Calculated properties

Co2Pt2NiAl5 in Amm2, orthorhombic, uniaxially strained by -1.2% along [010] by DFT (r2SCAN) (remark: doubtful) -> maximum spin magnetic moment on a single atom 1.013 μB
K2BaMnV2O8 in P-3m1, +2% biaxial strain in the (11-20) plane, other dimensions held by EV93 -> maximum spin magnetic moment on a single atom 4.450 μB
CsOsF6 in R-3m, -0.5% uniaxial strain along [1-100] by TPSS -> maximum spin magnetic moment on a single atom 1.408 μB
UMn2Ge2 in I4/mmm, tetragonal, +3.6% (001) biaxial strain by DFT (PBEsol) -> maximum spin magnetic moment on a single atom 1.750 μB, average in-plane normal stress (+ tensile, − compressive) 7.115 GPa
MgCrSi4O10 in P4/ncc by LDA+U -> maximum spin magnetic moment on a single atom 3.673 μB
RbMgCrCl6 in P312, trigonal by DFT (LDA) -> maximum spin magnetic moment on a single atom 2.693 μB
BaCuNiF6 in C2, monoclinic by MGGAC -> maximum spin magnetic moment on a single atom 1.792 μB
CsOsBr6 in R-3m, rhombohedral by BLYP -> maximum spin magnetic moment on a single atom 1.868 μB
LaNiO2 in P4/mmm, tetragonal by r2SCAN+SOC (remark: doubtful) -> maximum spin magnetic moment on a single atom 0.895 μB
GdCdAsO in P4/nmm, tetragonal, -0.8% (001) biaxial strain by DFT (r2SCAN) -> maximum spin magnetic moment on a single atom 6.753 μB, strain energy 1.446 meV per atom, average in-plane normal stress (+ tensile, − compressive) -1.418 GPa
LiY2OsO6 in P2_1/c, monoclinic by DFT (PBEsol) -> maximum spin magnetic moment on a single atom 1.952 μB
TaRhNiZn in I-4m2, on the lattice of TaRhPtZn by DFT (PBEsol) -> maximum spin magnetic moment on a single atom 0.000 μB
GdAu4In6 in Fddd, orthorhombic by PBE+U -> maximum spin magnetic moment on a single atom 6.990 μB
MnGeO3 ilmenite by PBEsol+U -> maximum spin magnetic moment on a single atom 4.609 μB [experiment: ordered moment = 4.6 μB (for Mn, 4.2 K, time-of-flight neutron powder diffraction)]
HfVS4 in C2/m, monoclinic by HSE06+D3(BJ) -> maximum spin magnetic moment on a single atom 1.100 μB
Rb2UBr6 in Fm-3m, cubic, +3% (001) biaxial strain by PBEsol+SOC -> maximum spin magnetic moment on a single atom 1.658 μB, maximum absolute site-resolved orbital moment m_orb 3.353 μB
cubic K2ReCl6 by hybrid DFT (HSE06) (remark: not the ground state) -> maximum spin magnetic moment on a single atom 2.616 μB [experiment: ordered moment = 2.7 μB (for Re, neutron diffraction)]
Mg3Mn3Se2Te4 in P3m1 by HSE12s -> maximum spin magnetic moment on a single atom 4.596 μB
Eu2CdAsSb in Cmc2_1, orthorhombic by hybrid DFT (HSE06) -> maximum spin magnetic moment on a single atom 6.716 μB
Ca2CuWO6 in C2/m, monoclinic by DFT (PBEsol) -> maximum spin magnetic moment on a single atom 0.583 μB
CsNiRhCl6 in P-31m, trigonal, under +1.5% shear between [11-20] and [1-100] by hybrid DFT (HSE06) -> maximum spin magnetic moment on a single atom 1.522 μB
ErSeBr in Pmmn, on the lattice of ErSeI by MS-B86bl -> maximum spin magnetic moment on a single atom 2.784 μB
Cs4CrSnBr12 in R-3m, rhombohedral by hybrid DFT (HSE06) -> maximum spin magnetic moment on a single atom 2.849 μB
SrMnSO6 in P312 by DFT (r2SCAN) -> maximum spin magnetic moment on a single atom 2.594 μB, atomic orbital magnetic moment (most magnetic element) -0.016 μB